First-principles data

In2Ga2Te3S (Cm) by PET-OMAD-S (machine-learned potential) (remark: doubtful: the cells may differ in a second way, such as a distortion that only some of them made, so their differences needn't come from the stated change) => volume 27.3 Å³ per atom
Cd₃Hg₄Se₂Te₅ (#160) by PET-OMAD-S (machine-learned potential) => formation energy -0.26 eV per atom
Ga₂Y₂Ge₂N (#139) by LDA => density of states within about 0.2 eV of the Fermi level 0.389 states/eV per atom
copper barium tin sulfide (BaCu₂SnS₄) (#23) by PBEsol => volume 23.2 Å³ per atom
6R-tantalum(IV) selenide, at 1.5 GPa by r2SCAN+D3(BJ) => change in volume -3.254 %
BaAs₂O₆ (#15), +0.75% uniaxial strain parallel to [001] by HSE06 => volume 14.3 Å³ per atom
cubic barium titanium oxide (#221) by SevenNet-0 (machine-learned potential) => volume 13.1 Å³ per atom; vs measured: volume 12.86 Å³/atom (diffraction)
Nb₄SiC₅ (#160), keeping the Ge₄SiC₅ lattice by r2SCAN+rVV10 => mean distance to the nearest neighbour 1.944 Å, mean distance from the Nb site to its first shell of neighbours 2.171 Å
MnMgGe (#129) by PET-OMat-S (machine-learned potential) => lowest optical phonon at the zone centre (negative if imaginary) 122.8 cm⁻¹
Cu2ZnSiSe4 (Pmn21) by HSE12 => onset of strong absorption (10 per μm) 3.512 eV, reflectance at 589 nm 22.46 %, refractive index at 589 nm 2.802, extinction coefficient at 589 nm 0.003, refractive index at 193 nm 2.667, extinction coefficient at 193 nm 1.515
CdSiO3 (Pnma) by r²SCAN => formation energy -2.13 eV per atom; vs measured: CdSiO3 (monoclinic, P21/c): formation enthalpy -2.465 eV/atom (298 K)
Mn₂PbF₆ (#162), magnetic moments reversed on every other (0001) plane by PBEsol0 => magnetic moment 0.00 μB per atom
Ni₂ZnLu₂ (#71) by PBEsol => volume 16.8 Å³ per atom
tantalum monoboride (TaB) (#225) by AM05 => density of states within about 0.2 eV of the Fermi level 0.181 states/eV per atom, mean Fermi velocity 6.378 10⁵ m/s, shear modulus (Hill average) 177.3 GPa, Young's modulus (Hill average) 437.0 GPa, elastic constant C11 639.5 GPa, elastic constant C12 88.18 GPa
Pt₃CoCa₂ (#12) by PBEsol => transverse speed of sound in a polycrystal 2.392 km/s, elastic Debye temperature 306.9 K
PdCu₃Co₄ (#187) by PBEsol+DMFT => largest lasting moment of a d shell in the paramagnet 1.156 μB, largest instantaneous moment of a d shell 1.706 μB, mass enhancement of the quasiparticles 3.082